Simulation summary

- rhombohedral Cs3Li3As2 (R-3m, #166): MACE-MPA-0 (machine-learned potential) G_VRH 6.57 GPa, E_VRH 17.20 GPa, c11 23.23 GPa, c12 7.99 GPa, c13 11.93 GPa, c33 26.20 GPa
- rhombohedral SrLa2SnO6 (R3, #146): MACE-MPA-0 (machine-learned potential) G_VRH 43.04 GPa, E_VRH 113.0 GPa, c11 189.2 GPa, c12 99.05 GPa, c13 62.99 GPa, c33 118.7 GPa
- rhombohedral AgInTe2 (R3m, #160): PET-MAD-S 1.6 (machine-learned potential) G_VRH 9.71 GPa, E_VRH 26.79 GPa, energy relative to the I-42d phase 56.56 meV atom⁻¹, isotropic Poisson ratio (VRH) 0.379, vL (polycrystal) 2.930 km s⁻¹, S-wave velocity of the polycrystalline material 1.293 km s⁻¹ [experiment: AgInTe2 (I-42d): transverse speed of sound = 1.5 km/s (at room temperature, by ultrasonic pulse-echo, on a polycrystal); AgInTe2 (diamond-like, I-42d): longitudinal speed of sound = 3.159 km/s (ceramic, ultrasonic resonance interference)]
- tetragonal AuAg2In (I4/mmm, #139): PET-OMAD-S (machine-learned potential) G_VRH 26.46 GPa, E_VRH 73.10 GPa, c11 127.2 GPa, c12 96.36 GPa, c13 84.81 GPa, c33 137.4 GPa
- orthorhombic CdSiPBi (I212121, #24): PET-OMat-S (machine-learned potential) G_VRH 20.13 GPa, E_VRH 52.81 GPa, Γ-point frequency of the computational cell's topmost phonon branch 393.4 cm^-1, isotropic Poisson ratio (VRH) 0.312, vL (polycrystal) 3.586 km s⁻¹, S-wave velocity of the polycrystalline material 1.876 km s⁻¹
- Zr3Ti3MgSe2 (P-62m): SevenNet-0 (machine-learned potential) G_VRH 21.59 GPa, E_VRH 60.53 GPa, c11 141.0 GPa, c12 88.35 GPa, c13 97.94 GPa, c33 100.0 GPa
- monoclinic MgInAlSe2S2 (C2, #5): PET-OMAD-S (machine-learned potential) G_VRH 16.42 GPa, E_VRH 42.26 GPa, Γ-point frequency of the computational cell's topmost phonon branch 432.8 cm^-1, energy relative to the composition-weighted average of MgInAlSe4 and MgInAlS4 in their I-4 forms 2.290 meV atom⁻¹, isotropic Poisson ratio (VRH) 0.287, vL (polycrystal) 3.864 km s⁻¹
- monoclinic PtP2 (C2/c, #15): DFT (r2SCAN) G_VRH 83.26 GPa, E_VRH 209.4 GPa, isotropic Poisson ratio (VRH) 0.258, vL (polycrystal) 5.499 km s⁻¹, S-wave velocity of the polycrystalline material 3.142 km s⁻¹
- orthorhombic Y4NS3 (Cmmm, #65): MACE-MPA-0 (machine-learned potential) G_VRH 62.23 GPa, E_VRH 154.2 GPa, isotropic Poisson ratio (VRH) 0.239, vL (polycrystal) 6.074 km s⁻¹, S-wave velocity of the polycrystalline material 3.557 km s⁻¹, θD from the mean sound velocity 435.1 K
- cubic Au3TaTe4 (P-43m, #215): PET-OMat-S (machine-learned potential) G_VRH 12.29 GPa, E_VRH 30.87 GPa, c11 36.23 GPa, c12 13.54 GPa, c44 12.96 GPa, isotropic Poisson ratio (VRH) 0.256
- orthorhombic NiCuAl (Amm2, #38): SevenNet-l3i5 (machine-learned potential) G_VRH 50.56 GPa, E_VRH 133.0 GPa, isotropic Poisson ratio (VRH) 0.315, vL (polycrystal) 5.675 km s⁻¹, S-wave velocity of the polycrystalline material 2.949 km s⁻¹, θD from the mean sound velocity 405.7 K
- monoclinic Al3InSnO8 (Cm, #8): DFT-PBEsol G_VRH 69.49 GPa, E_VRH 181.2 GPa, Γ-point frequency of the computational cell's topmost phonon branch 825.2 cm^-1, energy relative to the composition-weighted average of In4SnO8 and Al4SnO8 in their C2/m forms 17.76 meV atom⁻¹, isotropic Poisson ratio (VRH) 0.304, vL (polycrystal) 7.129 km s⁻¹
- tetragonal SrGe3Si (I4mm, #107): PET-MAD-S 1.6 (machine-learned potential) G_VRH 9.96 GPa, E_VRH 28.25 GPa, c11 78.04 GPa, c12 58.89 GPa, c13 38.15 GPa, c33 93.54 GPa
- tetragonal ZnSnBi2 (I-42d, #122): hybrid DFT (HSE06) G_VRH 20.01 GPa, E_VRH 51.26 GPa, c11 55.85 GPa, c12 30.51 GPa, c13 30.03 GPa, c33 58.28 GPa
- tetragonal NbW2Au3 (P4/mmm, #123): PET-OMat-S (machine-learned potential) G_VRH 62.52 GPa, E_VRH 170.3 GPa, c11 285.3 GPa, c12 137.3 GPa, c13 187.1 GPa, c33 255.9 GPa
- SrMgS2O8 (R-3): PET-MAD-S 1.6+D3(BJ) (machine-learned potential) G_VRH 43.57 GPa, E_VRH 108.1 GPa, c11 142.1 GPa, c12 45.35 GPa, c13 43.14 GPa, c33 90.70 GPa